Formula & Space group & System & lab value & Functional & Computed E_g^dir [eV] \\
\hline
wurtzite cadmium(II) sulfide(10-10) surface & P63mc & 10.7 Å thick & bulk CdS (greenockite, P63mc): band gap = 2.4 eV & HSE06@PBE & 2.324 \\
In2AlAs3(100) surface & Imm2 & 6.3 Å thick & - & DFT (PBEsol) & 0.834 \\
LuGaO3 & C2/m & - & - & rev-vdW-DF2 & 3.030 \\
KNa2SbS4(001) surface & I-42m & 3.9 Å thick & - & DFT (PBE) & 2.535 \\
wurtzite indium(III) nitride(11-20) surface & - & 7.2 Å thick & bulk InN (P63mc): band gap = 0.7 eV (photoluminescence) & r2SCAN0 & 2.161 \\
In2Ga2P3As(11-20) surface & R3m & 10.2 Å thick & - & DFT (PBE) & 1.092 \\
In2CS & P3m1 & - & - & HSE06 hybrid DFT & 0.495 \\
CdZnSe2 & P3m1 & (11-20) surface, 6.1 Å film & bulk CdZnSe2 (alloy, F-43m): band gap = 2.1 eV (experimental value quoted from Adachi's 2009 compilation) & DFT-LDA & 1.882 \\